Calculations on monoclinic F6MgTi [C2/m] with HSE06 (remark: doubtful) yield a hole mass (harmonic mean over directions) of 3.056 m_e.

With PBEsol, we obtain for orthorhombic Mg3O8V2 [Cmce] (+3.6% [001] uniaxial strain) a lowest optical phonon at the zone centre (negative if imaginary) of 133.2 cm⁻¹, a mean electronic relative permittivity of 3.788 and a long-wavelength refractive index (mean over directions) of 1.946.

Calculations on ScNi4Ga [Cmmm] with HSE06 yield an elastic Debye temperature of 433.4 K.

With HSEsol, we obtain for TaNb [Cmme] a volume of 17.6 Å³ per atom.

Calculations on tetragonal GeIr3 [I4/mcm] with LDA yield a density of states within about 0.4 eV of the Fermi level of 0.624 states/eV per atom.

Calculations on triclinic BrCdCl5IrRb [P1] with PBEsol yield an energy of formation of -1.08 eV per atom.

When TiS (P-6m2) is measured, a = 3.287, c = 3.21 Å (powder). When TiS (P63/mmc) is measured, the density is 4.46 g/cm³. With r2SCAN, we obtain for TiS [P-6m2] a lattice constant a of 3.266 Å, a lattice constant c of 3.212 Å, a density of 4.474 g/cm³, a mean distance to the nearest neighbour of 2.477 Å and a mean distance from Ti to its 6 nearest neighbours of 2.477 Å.

With PBEsol, we obtain for tetragonal Al2Se5 [I4/m] (ε_biax = -0.5% in the (001) plane) a calculated smallest direct gap of 1.872 eV.

Calculations on RhAg2 [I4/mmm] with PET-OMat-S (machine-learned potential) yield an elastic constant C44 of 53.56 GPa, a Poisson's ratio (Hill average) of 0.350, a longitudinal speed of sound in a polycrystal of 4.087 km/s, a transverse speed of sound in a polycrystal of 1.964 km/s and an elastic Debye temperature of 258.5 K.

With DD-RSH-CAM, we obtain for ZrRhSb [F-43m] (+1.5% biaxial strain in the (110) plane, other dimensions held) a calculated band gap of 1.23 eV.

Calculations on tetragonal BeMg3N2O [P4/mmm] with SevenNet-0 (machine-learned potential) yield an elastic constant C44 of 38.40 GPa, a Poisson's ratio (Hill average) of 0.297, a longitudinal speed of sound in a polycrystal of 8.619 km/s, a transverse speed of sound in a polycrystal of 4.631 km/s and an elastic Debye temperature of 704.7 K.

With PET-OMat-S (machine-learned potential), we obtain for Mg4SrEr [I-4m2] an energy of mixing from Mg2Sr and Mg2Er in the Fd-3m structure of 39.47 meV/atom.

With PET-OMat-S (machine-learned potential), we obtain for tetragonal Ru2Ta [I4/mmm] an energy of formation of -0.06 eV per atom.

With LDA, we obtain for cubic Ca3CdO4 [Pm-3m] (remark: doubtful: it includes the strain energy of another functional's geometry) an energy of mixing from CaO and CdO in the Fm-3m structure of -13.2 meV/atom.

With r²SCAN0, we obtain for monoclinic Ga2S3Se2 [C2/m] (remark: doubtful: it includes the strain energy of another functional's geometry) an energy of mixing from Ga2Se5 and Ga2S5 in the C2/m structure of 2.381 meV/atom.

With PET-MAD-S 1.6 (machine-learned potential), we obtain for orthorhombic AgBiBr3Cl3Fr2 [Fmm2] a bulk modulus of 27 GPa.